Computed values

According to LDA, MgGaPd2 in Fm-3m has an electronic density of states near the Fermi level (within about 0.2 eV) of 0.399 states/eV per atom and an average band velocity magnitude at EF of 8.595 10⁵ m/s.

At the r2SCAN level, mercury magnesium sulfide (Hg4MgS5) in R3m (remark: doubtful: the gap is so narrow that the bands may be inverted) shows a hole effective mass (harmonic mean over directions) of 0.109 m0.

According to HSEsol, Ti2FeIr2NiAl2 in P-4m2 has a volume per atom of 13.0 A^3/atom.

At the HSE06 level, cubic antiperovskite La3AlN shows an electronic density of states near the Fermi level (within about 0.4 eV) of 0.373 states/eV per atom.

At the HSE06 level, the V-Ru-Zn compound VRu2Zn in P4/mmm (remark: without LO-TO splitting) shows a highest-frequency Γ mode without LO–TO splitting of 299 cm⁻¹.

According to HSE06, In3AlGa3SbAs6 in Cm has an electron band mass of 0.05 m0.

According to PBEsol+DMFT, TaMoAs2 in Imm2 has a largest paramagnetic-state d-shell local moment at long times of 0.000 Bohr magnetons, a max. d-shell μ_inst of 1.755 Bohr magnetons and an effective mass enhancement of 1.060.

At the r2SCAN-L level, Ca2TeH2 in I4/mmm shows a hole effective mass (harmonic mean over directions) of 0.564 m0.

According to vdW-DF2, Zn3In3AsP2Te3 in Cm has a volume per atom of 31.0 A^3/atom.

According to r2SCAN, the Pd-Ag compound Pd5Ag in P4/mmm has a crystallographic density Dx of 11.60 g cm⁻³, a ⟨dNN⟩ of 2.763 Å, a unit-cell edge length a of 2.773 Å, a lattice parameter c of 11.91 Å and an average of the 12 shortest interatomic distances from the Pd site of 2.777 Å.

At the PET-OMat-S (machine-learned potential) level, indium gallium phosphide (InGa3P4) in Pm (pressurized to 1.5 GPa) shows a lowest Γ-point phonon frequency excluding acoustic modes (imaginary reported as negative) of 52.38 cm⁻¹.

At the MS-B86bl level, the Sc-Cu-Ga compound ScCu2Ga3 in P6/mmm shows a volume per atom of 15.6 A^3/atom.

As measured, ZrS2 (phase not stated) has a band gap of 1.68 eV (single crystal, 298 K, indirect, E perpendicular to c, optical transmission). According to DD-r2SCANH, zirconium sulfide (ZrS2) in P63mc (remark: doubtful: the step to a band edge, which was taken from another method's bands, may not hold here) has a calculated energy gap of 2.05 eV.

According to r2SCAN, the Ta-Rh-Zn compound TaRh3Zn2 in P4/mmm has a volume per atom of 14.3 A^3/atom.

In experiments on unstrained MoO3 (Pnma), the electronic permittivity is 5 (300 K, average over directions) and the refractive index is 2.3. According to r2SCAN, β′-MoO3 in P21/c (+2% biaxial strain in the (001) plane, other dimensions held) has a lowest Γ-point phonon frequency excluding acoustic modes (imaginary reported as negative) of -91.45 cm⁻¹, a ⟨ε∞⟩ of 5.277 and a static refractive index n(0) averaged over directions of 2.297.

According to r2SCAN, lithium silver lead iodide (LiAgPb2I6) in R3 has an electron band mass of 0.67 m0.

At the HSE06 level, Sr2Zn4AlGaGe2 in Amm2 shows a volume per atom of 20.6 A^3/atom.

At the PBEsol level, yttrium gallium oxide (YGaO3) in R32 shows a calculated energy gap of 3.16 eV.

At the r2SCAN+rVV10 level, GeSbSe3 in R3m shows a formation energy from the elements of -0.20 eV/atom.

When unstrained SiC (3C (zinc blende), F-43m) is measured, the highest zone-centre phonon is 797.5 cm⁻¹ (292 K, FTIR reflectance). At the PBEsol level, SiC in P42/mnm (-2% uniaxial strain along [100]) (remark: without LO-TO splitting) shows a highest-frequency Γ mode without LO–TO splitting of 912 cm⁻¹.

At the MS-PBEl level, InGa4As2Sb3 in R3m (remark: doubtful: it includes the strain energy of another functional's geometry) shows a formation energy from the elements of -0.18 eV/atom.

At the r2SCAN level, sodium lithium tin oxide (Na2Li2SnO4) in C2/m shows a crystallographic density Dx of 3.801 g cm⁻³, a ⟨dNN⟩ of 2.038 Å, a unit-cell edge length a of 10.94 Å, a b lattice parameter of 3.186 Å, a lattice parameter c of 7.720 Å and an angle between the a and c axes of the conventional cell of 128.0 degrees.

At the PBEsol level, CsSnF2Br in Cm (-1.5% uniaxial strain along [010]) shows a lowest Γ-point phonon frequency excluding acoustic modes (imaginary reported as negative) of 46.98 cm⁻¹, a ⟨ε∞⟩ of 3.305 and a static refractive index n(0) averaged over directions of 1.818.

According to HSE06, the Mn-Ru-Au-Al compound MnRuAuAl in F-43m (remark: doubtful: the cell is unstable against strain in DFT) has an elastic stiffness c11 of 156.8 GPa, an elastic stiffness c12 of 170.3 GPa and an elastic stiffness c44 of 97.23 GPa.